With DFT-r2SCAN, we obtain for ZnHgCd4Te6 (#156) a bulk elastic modulus of 41 GPa. With DFT-PBEsol, we obtain for Bi5Co5V4 (#82) a cell volume per atom of 17.7 Å³ per atom. With PET-MAD-S 1.6+D3(BJ) (machine-learned potential), we obtain for InCd2AuS4 (#121) a cell volume per atom of 24.4 Å³ per atom. Calculations on NaCsBr2 (#129) with HSE12s yield a computed bandgap of 5.13 eV. Calculations on In3ScCa2O8 (#8) with MS1 (remark: doubtful: it includes the strain energy of another functional's geometry) yield a heat of formation of -2.43 eV atom⁻¹. Calculations on MoZr2Ge2 (#127) ((100) in-plane biaxial strain of +2%) with PBEsol+DMFT yield a largest persistent d-electron local moment in the paramagnet of 0.116 Bohr magnetons, a largest equal-time local magnetic moment of any d shell of 1.744 Bohr magnetons and a quasiparticle mass enhancement of 1.065. Calculations on NdScAs (I4/mmm) with DFT-PBEsol yield a cell volume per atom of 23.0 Å³ per atom. With HSE06+D3, we obtain for C5FeO5 (#15) (under an applied pressure of 1 GPa) a cell volume per atom of 14.6 Å³ per atom. Experimentally, C5FeO5 (C2/c) at ambient pressure has a volume of 16.01 Å³/atom (diffraction). Calculations on FeN3O3Br (P63mc) (at 1 GPa) with r2SCAN+rVV10 (remark: doubtful) yield an electron band mass of 5.21 m0. Calculations on Ru2NiAl (Fm-3m) (-0.5% biaxial strain in the (001) plane) with DFT-r2SCAN yield a crystal density of 9.423 g/cm^3, a ⟨d_NN⟩ of 2.544 angstrom, a shortest Ni–neighbor distance in the first coordination shell of 2.544 angstrom, a longest Ni bond length in the first coordination shell of 2.544 angstrom and an out-of-plane strain ε_⊥ for the (001) orientation of 0.661 %. With N12, we obtain for Au3Ag2MgSc (#5) a cell volume per atom of 18.2 Å³ per atom. With PET-OMat-S (machine-learned potential), we obtain for PtPdLa2Ge2N2 (#115) a lowest optical-branch frequency at the BZ center (negative for an imaginary mode) of 68.57 cm-1.